Simulation summary

Compound; Space group; System; Functional; Remark; V/N [Å^3/atom]; lab value
monoclinic ordered Mg0.5Hg0.5SnSe2; P2/m, #10; -; PET-OMat-S (machine-learned potential); -; 25.4; -
W; Im-3m; -0.75% uniaxial strain along [111]; DFT (PBEsol); -; 15.6; unstrained W (Im-3m): volume = 15.85 Å³/atom (diffraction)
Rb2LiPF6; Fm-3m; -; DFT (PBEsol); -; 14.1; -
trigonal W2MoS2Se2Te2; P3m1, #156; -1.5% isotropic strain within the (0001) plane; r²SCAN+D3(BJ); -; 21.2; -
tetragonal TaV2Ge2; P4/mbm, #127; uniaxial [100] strain of -1%; DFT-LDA; -; 14.2; -
SnSi5CGe5; P3m1; -; MS0; -; 20.4; -
tetragonal Sr2Au3ZnGa4; P-4m2, #115; -; hybrid DFT (HSE06); -; 21.4; -
tetragonal TiCr2Pd9; P4/mmm, #123; -; hybrid DFT (HSE06); -; 15.0; -
cubic VO; F-43m, #216; -; DFT (r2SCAN); not the ground state; 12.0; VO (Fm-3m): volume = 8.74 Å³/atom (diffraction)
orthorhombic ordered Rb0.5K0.5CO; Cmcm, #63; uniaxial [010] strain of +1.5%; DFT (r2SCAN); -; 17.6; -
tetragonal MgLaIrGe2; I-4m2, #119; uniaxial [001] strain of +3.6%; BLYP; -; 21.4; -
trigonal Fr3HF2; P-3m1, #164; -; hybrid DFT (HSE06); -; 31.4; -
Zr3Nb4N7; R-3m; at 6 GPa; PET-OMat-S (machine-learned potential); -; 11.2; -
tetragonal ordered SrRhGe0.5Si0.5; P4mm, #99; -; DFT (PBEsol); -; 23.6; -
tetragonal FeCu8; I4/mmm, #139; -; SevenNet-0 (machine-learned potential); -; 11.8; -
RuBi2AlO6; R-3; -; DFT (r2SCAN); -; 11.7; -
chalcopyrite CdSnP2; -; -2% isotropic strain within the (100) plane; DFT (r2SCAN); -; 25.0; -
PdB; Cmcm; -; DFT (r2SCAN); -; 10.4; -
tetragonal CS2; P4_2/mnm, #136; -; PET-MAD-S 1.6+D3(BJ) (machine-learned potential); -; 26.6; -
trigonal AgScS2; P3m1, #156; -; DFT (r2SCAN); -; 20.9; -
tetragonal V3Pt5; P4/mmm, #123; -; r²SCAN+rVV10; -; 14.2; -
Sn2ZrS4Te2; P-3m1; at 2 GPa; DFT-LDA; -; 22.7; -
cubic B4As3P; P-43m, #215; -; DFT (r2SCAN); -; 13.2; -
trigonal Ir2CoNiSi2; P3m1, #156; -; DFT (r2SCAN); -; 12.1; -